Simulation summary

orthorhombic Cd2Hg3Se2Te3 (Imm2, no. 44), (100) surface, 6.8 Å film
functional: PBEsol
EA: 4.22 eV

HfTiSi2Ge2 (P2)
functional: PET-OMat-S (machine-learned potential)
Voigt–Reuss–Hill shear modulus: 83.66 GPa
modulus of elasticity (Hill average): 204.0 GPa
frequency of the highest optical mode at Γ in the computed cell: 359.3 cm-1
Poisson's ratio ν_H in the Hill approximation: 0.219
longitudinal wave velocity of the polycrystalline aggregate: 5.639 km/s
aggregate shear-wave velocity V_S: 3.382 km/s

aurostibite (AuSb2)
functional: PBEsol
density of states within about 0.4 eV of the Fermi energy: 0.420 states/eV per atom

awaruite (FeNi3)
functional: r²SCAN
net magnetization: 1.32 μB per atom
measured: saturation moment per atom = 1.183 μB (magnetic induction)

CoPt, (001) film, about 9 Å thick ({311} on the underlying cubic axes), with Ir for the outermost Pt
functional: LDA
density of states within about 0.2 eV of the Fermi energy: 1.561 states/eV per atom
spin polarization near the Fermi level: -28.69 %
maximum spin magnetic moment on a single atom: 1.674 Bohr magnetons

SnGeS3 (P21/c)
functional: rev-vdW-DF2
calculated energy band gap: 1.22 eV
measured: band gap = 2.23 eV

MnP-type RuP
functional: PBE
density of states within about 0.2 eV of the Fermi energy: 0.522 states/eV per atom

rhombohedral Ta2VB6 (R-3m, no. 166)
functional: AM05
density of states within about 0.4 eV of the Fermi energy: 0.400 states/eV per atom

trigonal Ga2PAs (P3m1, no. 156), (11-20) surface, 3.9 Å film
functional: HSE06@PBE
ionization energy: 6.07 eV

monoclinic Bi2Sb2Se3Te3 (Cm, no. 8)
functional: PET-MAD-S 1.6+D3(BJ) (machine-learned potential)
V/N: 30.8 Å3/atom

monoclinic SiGe (Cm, no. 8), neutral Cu in an interstitial position (Cu_{i}), 30-atom cell, Si-rich
functional: PBEsol
E_f: 1.46 eV

D019 Mg3Sn, (0001) surface, 5.2 Å film
functional: PBEsol
work function φ: 3.85 eV

rhombohedral Sb2SSeTe (R3m, no. 160), two-dimensional structure, 2 layers
functional: PBE+D3(BJ)
remark: doubtful
EA: 4.03 eV

rock-salt TaC (Fm-3m, no. 225), (001) surface, 6.7 Å film
functional: PBE
work function φ: 3.48 eV
measured: work function = 4.3 eV ((001) face, experiment quoted from Aizawa)

CdGePAs (R3m), Si substituting for As, 1 in 7
functional: PBEsol
density of states within about 0.4 eV of the Fermi energy: 0.367 states/eV per atom

cubic RuCoNiAl (F-43m, no. 216), (110) surface, 8.1 Å film
functional: r²SCAN
density of states within about 0.2 eV of the Fermi energy: 0.617 states/eV per atom
spin polarization near the Fermi level: -48.38 %
maximum spin magnetic moment on a single atom: 1.876 Bohr magnetons

stannite-type Cu2FeGeS4, Ga-on-Ge substitution (Ga_{Ge}), 1 in 4
functional: PBEsol
remark: doubtful
doped-site bond distance d_avg, averaged over the 4 nearest neighbours: 2.310 Å

triclinic InGa2AlAs4 (P1, no. 1), Ge-on-Ga substitution (Ge_{Ga}) (site 2 of 2), 1 in 8
functional: LDA
remark: doubtful
energy of substitution: 1.23 eV

AlSb (F-43m), (110) surface, 11.0 Å film
functional: HSE06@PBE
calculated lowest direct bandgap: 1.808 eV
measured: bulk AlSb (zincblende, F-43m): smallest direct gap = 2.22 eV

monoclinic In2Ga3AlAs6 (Cm, no. 8)
functional: LDA
V/N: 23.9 Å3/atom

CO2 (P3121)
functional: PBE0@PBE
calculated lowest direct bandgap: 9.572 eV

tetragonal Na2HF (P4/mmm, no. 123), (110) surface, 9.4 Å film
functional: HSE06@PBE
EA: 0.69 eV

tetragonal WMoCuAl5 (P4/mmm, no. 123), Sn-on-Al substitution (Sn_{Al}) (next to 8 Al and 4 W), 1 in 20
functional: PBEsol
density of states within about 0.4 eV of the Fermi energy: 0.217 states/eV per atom

monoclinic PbGeO3 (C2/m, no. 12), (001) surface, 13.4 Å film
functional: PBEsol
average nearest-neighbour interatomic distance: 1.949 Å
separation of the film's two opposite outermost atomic planes: 11.04 Å
shortest interatomic distance d_min: 1.832 Å